Calculated properties

| formula | symmetry | system | functional | remark | result | lab value |
|---|---|---|---|---|---|---|
| Ca2CuO3 | Immm | - | PBEsol | - | density of states within about 0.2 eV of the Fermi level 0.117 states/eV per atom; shear modulus (Hill average) 68.41 GPa; Young's modulus (Hill average) 173.2 GPa; Poisson's ratio (Hill average) 0.266; longitudinal speed of sound in a polycrystal 7.042 km/s; transverse speed of sound in a polycrystal 3.978 km/s | - |
| ZrV2B6 | P6/mmm | - | rMGGAC | doubtful: the run may have ended in a false, metastable or unconverged electronic or spin state | density of states within about 0.2 eV of the Fermi level 0.497 states/eV per atom | - |
| cubic NbO | Pm-3m | (110) in-plane biaxial strain of +2% | LDA | - | volume 12.3 Å³ per atom | unstrained NbO (Pm-3m): volume 12.44 Å³/atom (diffraction) |
| Ti2Fe3S4 | Cm | - | r2SCAN | doubtful | density of states within about 0.4 eV of the Fermi level 0.427 states/eV per atom; spin polarisation near the Fermi level -46.72 %; highest zone-centre vibration of the computed cell 377.3 cm⁻¹; largest spin moment on one atom 2.982 μB | - |
| Al4TeSeS2 | R3m | at 4 GPa | HSE06+D3(BJ) | without LO-TO splitting | highest zone-center phonon frequency 510 cm⁻¹ | - |
| monoclinic RbTlPdF3Br | Pm | (001) in-plane biaxial strain of -1% | r2SCAN | without LO-TO splitting | highest zone-center phonon frequency 502 cm⁻¹ | - |
| hexagonal MoAlB4 | P6/mmm | - | HSE06 | - | volume 8.5 Å³ per atom | - |
| rhombohedral Li2NaInCl6 | R3 | (10-10) in-plane biaxial strain of -1.6% | r2SCAN | - | calculated smallest direct gap 4.358 eV | - |